First-principles data

[HSE06 hybrid DFT] MnPtO4 in P1: calculated band gap = 2.21 eV
[DD-r2SCANH with spin-orbit coupling] Cu3SbS3 in R-3: calculated band gap = 1.21 eV; vs observed: Cu3SbS3 (I-43m): band gap 1.0 eV (approximate)
[HSE06 hybrid DFT] Ba2SrAg3Sb3 in P6322: calculated band gap = 0.50 eV
[GW (G0W0 from r2SCAN)] PrLuO3 in Pnma (remark: 4f levels left out): calculated band gap = 6.74 eV
[HSE06 hybrid DFT] NaBa2LuO2(O2)2 in C2: calculated band gap = 5.04 eV
[DD-r2SCANH with spin-orbit coupling] RbSrCaCl5 in Ima2: calculated band gap = 8.56 eV
[DFT (PBE)] LiMoON in P63mc: calculated band gap = 0.86 eV
[r2SCAN+U+rVV10] VCl2 in Pnnm: calculated band gap = 2.76 eV
[HSE06 hybrid DFT] Rb2LiCoBr6 in P-3m1: calculated band gap = 2.47 eV
[HSE06 hybrid DFT] KSnAs in P63mc: calculated band gap = 0.92 eV; vs observed: band gap 0.65 eV (powder, diffuse reflectance)
[HSE06 hybrid DFT] SrAlPO in P63mc: calculated band gap = 3.14 eV
[HSE06 hybrid DFT] OsPS in P21/c: calculated band gap = 2.26 eV